Computed values

Within r2SCAN, Zr2CoCuSn2 (P-4m2) is found to have a K0 of 125 GPa. Within HSE06, SnMg4BaSb2 (#166) is found to have a calculated band gap Eg of 0.69 eV. Ba2PdO3 (Immm) was studied in r2SCAN, where its K0 equals 97 GPa. SnHgNaRbTe4 (#82) was studied in DD-RSH-CAM with spin-orbit coupling, where its calculated smallest vertical gap relative to the band gap Eg, both from DD-RSH-CAM equals 0.01 eV. Measurements on TaMoN (P4/nmm) find a volume of 12.34 Å³/atom (diffraction). TaMoN (P4/nmm) was studied in r2SCAN, where its cell volume per atom equals 12.4 Å³ per atom. PbYBiZrO6 (Pc) was studied in r²SCAN+rVV10, where its net spin moment equals 0.00 μB/atom. CuAl3Se (P-3m1) (spin-orbit: if heavy) was studied in r2SCAN, where its electrical resistivity due to phonon scattering at 300 K in the direction of highest conductivity (r²SCAN plus any spin-orbit coupling correction) equals 19.03 μΩ·cm, its ρ_max/ρ_min over directions (r2SCAN, SOC-corrected where applicable) equals 25.35, its Ziman resistivity ρe-ph at T = 77 K equals 3.97 μΩ·cm, its relative increase in electron-phonon resistivity with temperature at 300 K in r²SCAN (spin-orbit correction included, if any) equals 0.375 % per K, its τ_Drude (300 K, r2SCAN, SOC-corrected where applicable) equals 10.3 fs and its plasma energy ħω_p calculated with r2SCAN, including any SOC shift equals 4.12 eV. Co2KS2 (#139) was studied in r2SCAN, where its shear modulus equals 30 GPa and its modulus of elasticity in tension equals 77 GPa.